Computed values

When gamma′-Fe4C (Pm-3m) is calculated with SCAN, the mean density of states in a window of roughly ±0.2 eV centred on EF is 0.647 states/eV per atom, the spin polarisation near the Fermi level is -58.38 % and the largest atomic spin magnetic moment is 3.099 μB.

When TiSi2 (No. 139) is calculated with GGA-PBEsol, the mean density of states in a window of roughly ±0.2 eV centred on EF is 0.767 states/eV per atom, the average Fermi velocity is 4.340 10⁵ m/s, the direction-averaged Drude plasma frequency is 5.945 eV, the Drude ħω_p (ab-plane component) is 6.175 eV, the Drude ħω_p (c-axis component) is 5.457 eV and the direction-averaged ρλ is 7.335 10⁻¹⁶ Ω m². As measured, TiSi2 (Fddd) has a plasma energy of 4.2 eV (Drude fit to optical constants) and a plasma energy of 4.2 eV (optical).

We ran GGA-PBEsol on Au3In (Pmmn) and found that its mean density of states in a window of roughly ±0.2 eV centred on EF is 0.308 states/eV per atom.

When bcc Nb is calculated with PBE+SOC, the mean density of states in a window of roughly ±0.2 eV centred on EF is 1.541 states/eV per atom and the average Fermi velocity is 5.505 10⁵ m/s.

We ran GGA-PBEsol on Hg2La (No. 191) and found that its mean density of states in a window of roughly ±0.2 eV centred on EF is 0.670 states/eV per atom and its average Fermi velocity is 5.591 10⁵ m/s.

We ran GGA-PBE on Si3C (No. 160) (-3% uniaxial strain along [0001]) and found that its mean density of states in a window of roughly ±0.2 eV centred on EF is 0.162 states/eV per atom, its average Fermi velocity is 5.615 10⁵ m/s and its uniaxial stress σ (positive in tension) is -8.033 GPa.

We ran WC on TaTiSiGe (No. 47) (-1% biaxial strain in the (010) plane) and found that its mean density of states in a window of roughly ±0.2 eV centred on EF is 0.457 states/eV per atom, its strain energy per atom is 3.797 meV/atom and its average in-plane stress (tensile positive) is -4.137 GPa.

When Ni3Ag3Sn2 (Pm) is calculated with revPBE, the mean density of states in a window of roughly ±0.2 eV centred on EF is 0.473 states/eV per atom.

We ran WC on AlPtMo3Nb3 (No. 146) and found that its mean density of states in a window of roughly ±0.2 eV centred on EF is 1.190 states/eV per atom.

We ran GGA-PBEsol on rock-salt ScS (No. 225) and found that its mean density of states in a window of roughly ±0.2 eV centred on EF is 0.504 states/eV per atom, its average Fermi velocity is 7.543 10⁵ m/s, its VRH shear modulus G is 59.20 GPa, its Young's modulus (Voigt–Reuss–Hill average) is 151.0 GPa, its C11 is 274.2 GPa and its C12 is 30.99 GPa.

When Mo2Re2TaP5 (No. 38) is calculated with GGA-PBE, the mean density of states in a window of roughly ±0.2 eV centred on EF is 0.516 states/eV per atom.

When B20 AlPt (No. 198) (at 8 GPa) is calculated with LAK (remark: doubtful), the mean density of states in a window of roughly ±0.2 eV centred on EF is 0.141 states/eV per atom.

We ran r2SCAN+rVV10 on AuLa (No. 221) and found that its mean density of states in a window of roughly ±0.2 eV centred on EF is 0.794 states/eV per atom and its average Fermi velocity is 6.116 10⁵ m/s.

When V2TiHfSi4 (No. 6) is calculated with r2SCAN+rVV10, the mean density of states in a window of roughly ±0.2 eV centred on EF is 0.565 states/eV per atom.

We ran GGA-PBEsol on VSr2ScO6 (No. 123) and found that its mean density of states in a window of roughly ±0.2 eV centred on EF is 0.111 states/eV per atom.

When TiMoN2 (P63/mmc) is calculated with LDA, the mean density of states in a window of roughly ±0.2 eV centred on EF is 0.393 states/eV per atom.